Computed values

Sn2CuYS4 [P2/m]
functional: M11
calculated band-gap energy: 4.96 eV

InCr2Hf [P4/mmm]
functional: PET-OMat-S (machine-learned potential)
remark: not the ground state
E_f: 0.25 eV atom⁻¹

CaTiO3 [I4/m]
functional: hybrid DFT (HSE06)
calculated lowest direct band-gap energy E_dir: 5.307 eV
experimental value: CaTiO3 (orthorhombic perovskite, Pnma): smallest direct gap 3.5 eV (Gamma-Gamma, approximate)

CrRu2Rh6 [C2/m], +1.2% biaxial strain in the (001) plane
functional: DFT (PBEsol)
density of states N(E) averaged over approximately EF ± 0.2 eV: 1.128 states/eV per atom
E_strained − E_unstrained: 7.050 meV atom⁻¹
average in-plane stress (σxx + σyy)/2 (tensile > 0): 6.865 GPa

ZrMnPt2 [P4/mmm]
functional: PET-OMat-S (machine-learned potential)
E_f: -0.77 eV atom⁻¹

MoMgPb2O6 [C2/m]
functional: PBE0
calculated lowest direct band-gap energy E_dir: 3.719 eV
median optical transition energy: 7.108 eV

AlFe3V2 [P4/mmm]
functional: PET-OMat-S (machine-learned potential)
atomic volume: 11.8 Å³/atom

Zr4Ta2SiC4 [C2/m], at 4 GPa
functional: DFT (PBEsol)
atomic volume: 14.0 Å³/atom

RuV2 [P-3m1]
functional: DFT (r2SCAN)
B0: 254 GPa

ZrHf3Se3Te5 [P3m1], 2 GPa
functional: optPBE-vdW
density of states N(E) averaged over approximately EF ± 0.4 eV: 0.265 states/eV per atom

B19 AuTi martensite, 7.5 GPa
functional: DFT (PBEsol)
atomic volume: 15.5 Å³/atom
experimental value: AuTi (Pm-3m) at ambient pressure: volume 17.23 Å³/atom (diffraction)

ZrHf2PbO7 [P2_1/m]
functional: hybrid DFT (HSE06)
calculated band-gap energy: 4.30 eV

NbZnAgO4 [C2], C2 ordered phase
functional: MACE-MPA-0 (machine-learned potential)
polycrystalline transverse sound velocity: 2.334 km/s
Debye temperature ΘD from the average sound velocity: 326.8 K

Pb2CaNBi [P4/mmm]
functional: DFT (r2SCAN)
density of states N(E) averaged over approximately EF ± 0.2 eV: 0.353 states/eV per atom

AuZrF6 [Fm-3m]
functional: DFT (PBEsol)
atomic volume: 19.2 Å³/atom

tungsten bronze Nb5LaK2O15
functional: DFT (r2SCAN)
calculated band-gap energy: 2.44 eV

Na2ZnSnCl6 [R3], on the lattice of Na2CdSnCl6
functional: DFT (PBEsol)
elastic constant C11: 34.35 GPa
elastic constant C12: 18.28 GPa
elastic constant C13: 13.42 GPa
elastic constant C33: 27.82 GPa
elastic constant C44: 2.79 GPa

ordered Hf2.5Zr0.5C [C2]
functional: DFT (PBEsol)
atomic volume: 17.7 Å³/atom

InPt2 [P6_3/mmc]
functional: MS0
atomic volume: 16.4 Å³/atom

MgHg4Zn3S8 [P3m1]
functional: PET-MAD-S 1.6 (machine-learned potential)
E_f: -0.67 eV atom⁻¹

Fe2VB4 [Immm]
functional: DFT (r2SCAN)
magnetic moment per atom: 0.41 μB per atom

V2NbMoC3 [R3m]
functional: MACE-MPA-0 (machine-learned potential)
atomic volume: 10.9 Å³/atom

Pt4ScCa3 [P4/mmm]
functional: HSE03
atomic volume: 20.3 Å³/atom

Hf3Zr2N4 [C2/m], at 2.5 GPa
functional: DFT (r2SCAN)
density of states N(E) averaged over approximately EF ± 0.2 eV: 0.339 states/eV per atom

LaBa2SbO6 [R-3], -0.5% (0001) biaxial strain
functional: rSCAN
direction-averaged hole mass mh (harmonic mean): 7.565 m_0
E_strained − E_unstrained: 0.642 meV atom⁻¹
average in-plane stress (σxx + σyy)/2 (tensile > 0): -1.079 GPa

V2PdCu [P4/mmm]
functional: MS1
E_f: -0.14 eV atom⁻¹

zeta phase Zn13Fe
functional: DFT (LDA)
density of states N(E) averaged over approximately EF ± 0.4 eV: 0.259 states/eV per atom

CaZnSSe [P63mc]
functional: DFT (PBEsol)
average electron effective mass: 0.15 m_0

Al2InSc3N6 [Amm2], ε_[010] = +2.4%, uniaxial
functional: AM05
calculated band-gap energy: 0.68 eV

InAlS3 [R3m]
functional: rev-vdW-DF2
direction-averaged hole mass mh (harmonic mean): 0.614 m_0

Cr2MoTaC2 [Pm]
functional: rMS-RPBEl
E_f: -0.11 eV atom⁻¹

Ba3SSe2 [Immm]
functional: DFT (r2SCAN)
remark: doubtful
average electron effective mass: 0.43 m_0